Simulation summary

r2SCAN predicts that a neutral Ge vacancy in Ru2GeSn (P4/mmm) (32-atom cell) has a density of states within about 0.4 eV of the Fermi level of 0.338 states/eV per atom.
AM05 predicts that Ca3Y3P3Te2S (Cm) has a hole mass (harmonic mean over directions) of 0.354 m_e.
r2SCAN+rVV10 predicts that Cu4PbGeS4Se2 (Cm) has a volume of 20.4 Å³ per atom.
PBEsol predicts that the UPS (100) surface (P4/nmm) (thickness t = 3.7 Å) has a surface energy of 1.20 J/m².
r2SCAN predicts that Ge on the In site (Ge_In) in wolframite-type indium orthovanadate (substitution level 1/4) has a substitution energy of 0.91 eV.
LDA gives Pb on the In site (PbIn) in a sheet of InSbSe3 (14.3% Pb doping) (remark: doubtful) a net spin moment of the cell of 0.000 μB and a largest spin moment on one atom of 0.000 μB.
AM05 predicts that Ru on the Fe site (RuFe) in Mg2Fe3P (R-3m) (substitution level 1/12) (remark: not the ground state; doubtful: it includes the strain energy of another functional's geometry) has a substitution energy of 0.02 eV.
r2SCAN predicts that Zn on the In site (ZnIn) (next to 4 As) in In6PAs3Sb2 (P-4m2) (substitution level 1/12) has a lattice constant a of 4.354 Å, a lattice constant c of 18.68 Å, a mean distance from the doped site to its 4 nearest neighbours of 2.494 Å and a change in volume per atom of -2.147 %.
r2SCAN predicts that a neutral vacant Se site (VSe) in a sheet of nickel diselenide (NiSe2) (36-atom supercell, Se-rich conditions) has a defect formation energy of 0.91 eV.
MACE-MPA-0 (machine-learned potential) predicts that Ga8As3PSb4 (R-3m) has a shear modulus (Hill average) of 24.47 GPa, a Young's modulus (Hill average) of 63.65 GPa, an elastic constant C11 of 87.93 GPa, an elastic constant C12 of 35.41 GPa, an elastic constant C13 of 42.01 GPa and an elastic constant C33 of 66.82 GPa.
SevenNet-0 (machine-learned potential) gives YFe2GeP (I4mm) an energy of formation of -0.77 eV per atom.
r2SCAN predicts that Mn on the Al site (MnAl) in NiAs-type aluminium arsenide (P63/mmc) (substitution level 1/18) has a spin polarisation near the Fermi level of 20.36 %, a net spin moment of the cell of 3.587 μB and a largest spin moment on one atom of 3.846 μB.
PBEsol gives SrYGa (P4/nmm) a density of states within about 0.4 eV of the Fermi level of 0.697 states/eV per atom.
r2SCAN gives Pb4SnS3Se2 (Imm2) a lattice constant a of 4.257 Å, a lattice constant b of 6.039 Å and a lattice constant c of 21.32 Å.
PBEsol gives a neutral Pt antisite on the Cr site (PtCr) in Cr2FePt9 (P4/mmm) (calculated in a cell of 48 atoms) a density of states within about 0.4 eV of the Fermi level of 1.118 states/eV per atom, a spin polarisation near the Fermi level of 23.27 %, a net spin moment of the cell of 35.65 μB and a largest spin moment on one atom of 3.328 μB.
optB86b-vdW gives Nb at a substitutional site (NbSb) in A7 elemental antimony (substitution level 1/54) a density of states within about 0.4 eV of the Fermi level of 0.295 states/eV per atom.
rVV10 gives a sheet of MnSnS4 (P2/m) (3 layers) a net moment of 0.48 μB per atom.
OFR2 gives Ir on the Ru site (IrRu) in Na4RuH6 (R-3c) (substitution level 1/4) (remark: doubtful) a net spin moment of the cell of 0.408 μB and a largest spin moment on one atom of 0.051 μB.
HSE06 predicts that the (100) surface of Y5AuSe4 (I4/m) (13.6 Å film) (remark: doubtful: it includes the strain energy of another functional's geometry) has a surface energy of 0.97 J/m².
r2SCAN predicts that a neutral vacant Te site (VTe) (7-fold site) in K6MnTe4 (P63mc) (relative to the pure elements, supercell of 44 atoms) has a defect formation energy of 4.29 eV.
r2SCAN gives the TiRhAs (110) surface (F-43m) (thickness t = 4.1 Å) (remark: doubtful) a shortest distance between two atoms of 2.310 Å.
r2SCAN+rVV10 gives a neutral vacant Si site (VSi) in Hf2NiSi2 (P4/mbm) (calculated in a cell of 30 atoms) a density of states within about 0.4 eV of the Fermi level of 0.390 states/eV per atom.
PET-OMat-S (machine-learned potential) predicts that the Sc2RuCo (110) surface (Fm-3m) (thickness t = 11.0 Å) has a surface energy of 1.73 J/m².
r2SCAN gives Ge on the Bi site (GeBi) in LaBiO4 (P21/c) (substitution level 1/4) a net spin moment of the cell of 1 μB and a largest spin moment on one atom of 0.623 μB.
BEEF-vdW gives the neutral O interstitial (O_i) in LaThPt4Si4 (C2/m) (calculated in a cell of 30 atoms) a density of states within about 0.4 eV of the Fermi level of 0.468 states/eV per atom.
MACE-MPA-0 (machine-learned potential) gives ScRe2 (P63/mmc) a volume of 17.5 Å³ per atom. Experiment gives ScRe2 (P63/mmc) a volume of 17.23 Å³/atom (diffraction).
LDA gives an atomically thin sheet of Si2Se (Cmcm) (2-layer-thick film) a cleavage energy of 0.23 J/m².
r2SCAN predicts that the (10-10) surface of Mg3Ir2CuIn3 (P-62m) (6.6 Å film) has a work function of 4.06 eV.
PBEsol gives CrIr2Zn (P4/mmm) (remark: without LO-TO splitting) a top optical phonon of 299 cm⁻¹.
r2SCAN+SOC predicts that the TiNb5 (100) surface (Cmmm) (thickness t = 6.9 Å) has a density of states within about 0.2 eV of the Fermi level of 1.318 states/eV per atom.
r2SCAN gives HfZrAg2 (P4mm) a lattice constant a of 3.455 Å and a lattice constant c of 6.585 Å.
PBEsol+DMFT predicts that BaCoP2O7 (P-1) has a largest lasting moment of a d shell in the paramagnet of 2.892 μB and a largest instantaneous moment of a d shell of 2.912 μB.